1. monoclinic Al₂GeSiO₇ (Cm), F on the O site (site 5 of 5), 7.14% F substitution: HSE06@PBE calculated width of the largest electronic gap close to EF 2.514 eV, calculated energy gap between occupied and unoccupied states 1.392 eV, M_tot per cell 1 Bohr magnetons
2. Cd2TeSe (C222), neutral Te vacancy, under -3.6% of biaxial strain in the (110) plane ({100} on the underlying cubic axes), 32-atom cell: r2SCANh+D4 calculated width of the largest electronic gap close to EF 1.857 eV, calculated energy gap between occupied and unoccupied states 1.857 eV
3. monoclinic CaZrTa₂O₈ (C2), neutral Ta-site vacancy (site 2 of 2), 24-atom simulation cell: PBE (remark: doubtful) calculated width of the largest electronic gap close to EF 2.522 eV
4. Ruddlesden–Popper Ba₃Zr₂O₇, Cl on the O site (site 1 of 3), substituted fraction x = 1/14: r²SCAN calculated width of the largest electronic gap close to EF 3.387 eV, calculated energy gap between occupied and unoccupied states 0.000 eV
5. orthorhombic ordered Sn₀.₂₅Si₀.₇₅O₂ (Cmmm), neutral O self-interstitial, 24-atom simulation cell: PBE0@PBE calculated width of the largest electronic gap close to EF 6.398 eV, calculated energy gap between occupied and unoccupied states 6.398 eV
6. rhombohedral ordered Sn₀.₂₅Si₀.₇₅ (R3m), Sb on the Sn site, substituted fraction x = 1/7: r²SCAN calculated width of the largest electronic gap close to EF 0.388 eV, calculated energy gap between occupied and unoccupied states 0.000 eV
7. hexagonal As₂Si₃O₉ (P6₃/m), neutral O-site vacancy (next to 1 As and 1 Si), 28-atom simulation cell: PBE+D3(BJ) calculated width of the largest electronic gap close to EF 3.578 eV, calculated energy gap between occupied and unoccupied states 3.578 eV
8. orthorhombic HgZn₃S₂Se₂ (Amm2), Sb on the S site (next to 4 Zn), 12.5% Sb substitution: HSE06 calculated width of the largest electronic gap close to EF 1.340 eV
9. monoclinic In₂AlGaAs₃Sb (Pm), neutral Sb-site vacancy, 32-atom simulation cell: LDA calculated width of the largest electronic gap close to EF 0.215 eV, calculated energy gap between occupied and unoccupied states 0.000 eV
10. monoclinic GeSi₂N₄ (P2₁/m): PBEsol calculated width of the largest electronic gap close to EF 3.546 eV, calculated energy gap between occupied and unoccupied states 3.546 eV
11. hexagonal ordered W₀.₅Mo₀.₅Se₂ (P6̄m2): r2SCAN+rVV10 calculated width of the largest electronic gap close to EF 1.027 eV, calculated energy gap between occupied and unoccupied states 1.027 eV; vs observed: W0.5Mo0.5Se2 (monolayer, P63/mmc): optical gap = 1.63 eV (monolayer, 12 K, photoluminescence)
12. Zn2SSe (P3m1): HSE06@PBE calculated width of the largest electronic gap close to EF 2.619 eV, calculated energy gap between occupied and unoccupied states 2.619 eV
13. monoclinic Cd₂HgS₂Se (Cm): HSE06@PBE calculated width of the largest electronic gap close to EF 1.276 eV, calculated energy gap between occupied and unoccupied states 1.276 eV
14. Ga2AlAs3 (P3m1): HSE06@PBE calculated width of the largest electronic gap close to EF 1.436 eV, calculated energy gap between occupied and unoccupied states 1.436 eV
15. tetragonal ordered Hf₀.₂₅Zr₀.₇₅O₂ (P4̄2m), neutral Zr-site vacancy (site 2 of 2), 24-atom simulation cell: HSE06 calculated width of the largest electronic gap close to EF 2.805 eV, calculated energy gap between occupied and unoccupied states 2.050 eV, M_tot per cell 4 Bohr magnetons, maximum site-projected spin moment 0.698 Bohr magnetons
16. rhombohedral GaP (R3̄m), neutral H interstitial, 28-atom simulation cell: RPBE calculated width of the largest electronic gap close to EF 0.969 eV, calculated energy gap between occupied and unoccupied states 0.000 eV; vs observed: undoped GaP (phase not stated): band gap = 2.26 eV (near room temperature)